Computed values

When rhombohedral Rb₂NdScSe₄ [R3̄m] is calculated with HSE06 (remark: 4f levels left out), the computed band gap is 2.4 eV.
When Ba2BiAt [R-3m] is calculated with r2SCAN+rVV10, the computed band gap is 1.1 eV.
We ran HSE06 on PbCN2 [R3] and found that its computed band gap is 2.5 eV.
We ran HSE06 on monoclinic CsRbO [P2₁/m] and found that its computed band gap is 2.7 eV.
When orthorhombic TlGeBr₃ [Pna2₁] is calculated with HSE06, the computed band gap is 2.6 eV.
When Mg2V3O6 [C2/m] is calculated with HSE06, the computed band gap is 1.3 eV.
We ran r2SCAN on SrZrN2 [R-3m] and found that its computed band gap is 0.6 eV.
We ran r2SCAN on trigonal NaCaYF₆ [P3] and found that its computed band gap is 8.6 eV.
We ran r2SCAN on In6TeO12 [R-3] and found that its computed band gap is 1.9 eV.
We ran an optimally tuned hybrid with spin-orbit coupling on Sr2SiS4 [P21/m] and found that its computed band gap is 4.9 eV. Experiment gives it a band gap of 4.35 eV (monoclinic P21/m, powder, diffuse reflectance).
When orthorhombic CsBr₂F [Amm2] is calculated with r2SCAN+rVV10, the computed band gap is 2.0 eV.
When cubic Fe₃Ge₄As₃ [Im3̄m] is calculated with r2SCAN, the computed band gap is 0.3 eV.